According to r2SCAN+rVV10, hexagonal CuSrSb (P63/mmc, hexagonal) has a net magnetic moment μ of 0.00 μB/atom.

According to r2SCAN meta-GGA, CsCl-type RuTi has a cell volume per atom of 14.4 Å³ per atom. In the lab, it shows a volume of 14.42 Å³/atom (diffraction).

According to r2SCAN meta-GGA, the (01-11) surface of ScMo2C2H (P-3m1) has a vacuum work function of 3.76 eV.

According to r2SCAN meta-GGA, rhombohedral Rh3NiO6 (R3, rhombohedral) has a density ρ of 7.49 g cm⁻³, an E_compound − E_competing phases of 13 meV atom⁻¹, a cohesion energy of 4.76 eV atom⁻¹ and a DOS(EF) of 0.45 per eV per atom.

According to HSE06 hybrid DFT, PtGaIrSiS2 (P21) has a net magnetic moment μ of 0.00 μB/atom.

At the DFT (PBEsol) level, rhombohedral NbScN2 (R-3m, rhombohedral) shows a calculated VBM–CBM gap of 0.00 eV.

At the r2SCAN meta-GGA level, η-aluminium trifluoride shows a high-frequency dielectric constant of 1.69, a lowest zone-centre optical mode frequency of 174 cm-1 and a maximum zone-center phonon frequency with LO-TO splitting of 759 cm-1.

According to r2SCAN meta-GGA, rhombohedral Sn3Sr (R-3m, rhombohedral) has a heat of formation of -0.39 eV atom⁻¹.

According to HSE06 hybrid DFT, monoclinic ordered TlSn0.5Si0.5Te2 (P21/c, monoclinic) has a calculated minimum direct band gap of 1.37 eV.

According to r2SCAN meta-GGA, A15 SnTa3 has a net magnetic moment μ of 0.00 μB/atom.

According to r2SCAN meta-GGA, rhombohedral V3Bi2Cs3O12 (R3c, rhombohedral) has a net magnetic moment μ of 0.00 μB/atom.

At the HSE06 hybrid DFT level, orthorhombic UBiBaKO7 (Ama2, orthorhombic) shows a calculated minimum direct band gap of 2.96 eV, a density ρ of 7.00 g cm⁻³ and an E_compound − E_competing phases of 54 meV atom⁻¹.

At the full matrix elements in PBEsol, on HSE06's bands level, trigonal Y2TeS2 (P-3m1, trigonal) (carriers: holes) shows a hole mobility μh (full matrix elements) of 56 cm²/Vs.

At the HSE06 hybrid DFT level, orthorhombic Pd3Tl2Te4 (Fddd, orthorhombic) shows a calculated minimum direct band gap of 0.12 eV, a density ρ of 7.98 g cm⁻³ and an E_compound − E_competing phases of 9 meV atom⁻¹.

At the DFT (PBEsol) level, the (210) surface of CuBe (Pm-3m) shows an E_surf of 2.26 J/m2.

According to r2SCAN meta-GGA, rhombohedral ordered Ge0.5Si0.5 (R-3m, rhombohedral) has a cell volume per atom of 21.4 Å³ per atom.

At the r2SCAN+rVV10 level, a (100)-oriented cubic SbI4 surface (P-43m, cubic) shows a vacuum work function of 5.60 eV.

According to HSE06 hybrid DFT, monoclinic NH4K6Na4Tl4Be6AlF30 (Cm, monoclinic) has a calculated VBM–CBM gap of 6.44 eV.

At the r2SCAN+U level, tetragonal ZnCuO2 (P-4m2, tetragonal) shows an elastic shear modulus of 47 GPa and a Young's modulus E of 127 GPa.

According to r2SCAN meta-GGA, Ba3HfTa2S9 (P63/mmc) has a heat of formation of -1.86 eV atom⁻¹.

At the HSE06 hybrid DFT level, monoclinic Ti2HfO6 (P21/c, monoclinic) shows a cell volume per atom of 11.4 Å³ per atom.

According to r2SCAN meta-GGA, rhombohedral SnCr3S8 (R-3m, rhombohedral) has a cell volume per atom of 19.9 Å³ per atom.

At the DFT (PBEsol) level, Y2Zr6N7 (Fm-3m) shows a heat of formation of -1.79 eV atom⁻¹.

At the r2SCAN meta-GGA level, orthorhombic CoMgB4 (Cmmm, orthorhombic) shows an elastic shear modulus of 164 GPa and a Young's modulus E of 391 GPa.

According to HSE06 hybrid DFT, tetragonal ordered Sn0.625Ge0.125Si0.25 (I-4, tetragonal) has a calculated VBM–CBM gap of 0.34 eV.

According to Boltzmann equation in r2SCAN+U, cubic W2Zr2O7 (Fd-3m, cubic) (temperature: 300) (remark: without scattering by spins) has a directionally averaged κL at 300 K (BTE, r2SCAN+U) of 5.32 W/(m K), a κ_lat along the lowest-conductivity axis (T = 300 K, BTE, r²SCAN+U) of 5.32 W/(m K) and a lattice thermal conductivity anisotropy κ_max/κ_min at 300 K (r2SCAN+U, BTE) of 1.00.

At the HSE06+D3 level, γ-zinc(II) chloride shows a net magnetic moment μ of 0.00 μB/atom.

At the an independent-particle absorption spectrum (r2SCAN, shifted to HSE06's gap) level, monoclinic Ga2As2H2ICl (Pm, monoclinic) shows a calculated optical absorption edge minus bandgap of 0.27 eV, a birefringence (λ = 589 nm) of 0.517 and a refractive index at 589 nm of 2.65.

According to Boltzmann equation in PET-MAD, on a structure that the potential relaxed and DFT didn't, Lu2YN3 (Immm) (temperature: 300, grain: 50) has an off-diagonal share of the lattice thermal conductivity at 300 K in an MLIP-based BTE calculation of 1.00 %, a proportion of heat-carrying phonon scattering due to 4-phonon interactions at 300 K (Peierls-Boltzmann equation, machine-learning force field) of 7.0 %, a MLIP-BTE mean free path Λ50 at 50% thermal conductivity accumulation at 300 K of 89.3 nm, a lattice thermal conductivity κa at 300 K (Boltzmann transport, ML potential) of 21.20 W/(m K), a b-axis lattice thermal conductivity at 300 K (machine-learned interatomic potential, phonon BTE) of 17.28 W/(m K) and a κL along c at 300 K (MLIP-BTE) of 18.25 W/(m K).

According to r2SCAN+U, Hg4Fe2In3Cr3O16 (R-3m) has an elastic shear modulus of 44 GPa and a Young's modulus E of 121 GPa.

At the r2SCAN meta-GGA level, trigonal SnTi2Al2Si2O13 (P312, trigonal) shows a density ρ of 3.96 g cm⁻³, an E_compound − E_competing phases of 54 meV atom⁻¹ and a cohesion energy of 6.26 eV atom⁻¹.

At the Boltzmann equation in r2SCAN+rVV10 level, rhombohedral GeSbTe3 (R-3, rhombohedral) (temperature: 300) (remark: relaxed again to a c axis 6% shorter than its try's) shows an average lattice thermal conductivity at 300 K from the Boltzmann transport equation with r2SCAN of 1.74 W/(m K), a smallest principal value of the lattice thermal conductivity tensor at 300 K from the Boltzmann transport equation with r²SCAN of 0.73 W/(m K), a max/min LTC anisotropy at 300 K (DFT-r2SCAN + BTE) of 3.09, a mean relative phonon linewidth at 300 K (BTE, r2SCAN) of 1.99 % and a fractional contribution of intermode tunnelling to κph at T = 300 K from the phonon Boltzmann equation in r2SCAN of 6.23 %.